Calculated properties

compound & space group & case & method & remark & electron work function [eV] & observed \\
\hline
(10-10) Al$_{4}$MgSr surface & #191 & 4.0 Å film & DFT-HSE06 & - & 4.39 & - \\
(100) CrB-type GeY surface & - & 10.6 Å film & DFT-r2SCAN & - & 3.81 & - \\
CaAuAs & P-6m2 & (11-20) surface, 6.5 Å film & DFT-HSE06 & doubtful & 3.84 & - \\
TiTe$_{2}$ (titanium ditelluride) & #186 & nanosheet, 4 layers & vdW-DF3-opt1 & doubtful: the result may have an error that comes from the set-up or the analysis & 5.10 & TiTe2 (1T-CdI2 type, P-3m1): work function 5.5 eV ((001) face, very-low-energy electron diffraction) \\
(100) AsIn$_{2}$Pd$_{3}$ surface & #36 & 17.4 Å film & DFT-PBEsol & doubtful: the cells may differ in a second way, such as a distortion that only some of them made, so their differences needn't come from the stated change & 4.20 & - \\
(100) Ge$_{2}$Rh$_{2}$Tb surface & #139 & 8.2 Å film & LDA+U & - & 4.40 & - \\
(100) BaGe$_{3}$Rh surface & #107 & 11.3 Å film & mBEEF & - & 3.67 & - \\
(001) CrNi$_{2}$ surface & #139 & 5.3 Å film & DFT (LDA) & - & 4.31 & - \\
MoFeRhNi & I-4m2 & (100) surface, 5.5 Å film & DFT-r2SCAN & - & 4.56 & - \\
Mg3Pt2PdGa3 & P-62m & (10-10) surface, 6.0 Å film & DFT-PBEsol & doubtful & 3.96 & - \\
(11-20) CoIr$_{3}$ surface & #187 & 8.1 Å film & DFT-r2SCAN & doubtful & 4.84 & - \\
(11-20) C$_{4}$NbSiTi$_{2}$ surface & #156 & 4.9 Å film & DFT-r2SCAN & - & 3.85 & - \\
(11-20) In$_{3}$Pd$_{2}$ surface & #164 & 9.1 Å film & WC & - & 4.42 & - \\
(11-20) CuGaLaNi surface & #160 & 10.5 Å film & DFT-HSE06 & - & 3.47 & - \\
(110) Ti$_{2}$W surface & #139 & 13.5 Å film & DFT-r2SCAN & - & 4.60 & - \\
TaTi$_{2}$ & - & slab model of the (10-11) surface, about 9 Å thick & WC & - & 4.54 & - \\
(110) AuMoTi$_{2}$ surface & #225 & 4.5 Å film & r2SCAN+SOC & - & 4.41 & - \\
(100) AgAu$_{2}$ surface & #62 & 5.8 Å film & HISS & doubtful: the k-mesh, or the interpolation on it, may be too coarse & 4.57 & - \\
(11-20) Hf$_{6}$NO surface & #148 & 11.0 Å film & DFT-HSE06 & - & 3.30 & - \\
Hf$_{2}$ScZn$_{9}$ & - & slab model of the (100) surface, about 8 Å thick (on the ordered crystal's own axes), with Ag for the outermost Zn & DFT-r2SCAN & - & 4.18 & - \\
Pd3AuSn & - & (001) film, about 9 Å thick (on the ordered crystal's own axes), with In for the outermost Sn & DFT-r2SCAN & - & 4.87 & - \\
(100) FePt$_{2}$Ta surface & #139 & 5.7 Å film & DFT-PBEsol & - & 4.92 & - \\
Zr3Te & - & (110) film, about 10 Å thick, with S for the outermost Te & DFT-HSE06 & - & 3.48 & - \\
(110) Co$_{2}$La$_{6}$N surface & #12 & 3.7 Å film & r2SCAN+rVV10+SOC & - & 2.38 & - \\
(11-20) As$_{2}$BaLaNi$_{2}$ surface & #164 & 8.2 Å film & vdW-DF-C09 & - & 3.00 & - \\
(10-10) B$_{6}$Nb$_{2}$Sc surface & #191 & 4.6 Å film & DFT-r2SCAN & - & 4.74 & - \\
(001) GaNi$_{2}$P surface & #14 & 7.8 Å film & DFT-PBEsol & - & 4.66 & - \\
(001) Co$_{4}$Ge$_{6}$Hf surface & #121 & 12.8 Å film & DFT-HSE06 & - & 5.10 & - \\
Sn3AsTe2 & C2/m & (001) surface, 13.1 Å film & r2SCAN+rVV10 & - & 4.73 & - \\
(100) PtRhW surface & #44 & 5.5 Å film & DFT-HSE06 & - & 4.62 & - \\
NbPd$_{2}$ & - & slab model of the (110) surface, about 9 Å thick, with Hf for the outermost Nb & HSE12s & - & 4.16 & - \\
(101) RuV$_{4}$W surface & #123 & 11.3 Å film & DFT-PBEsol & - & 3.93 & - \\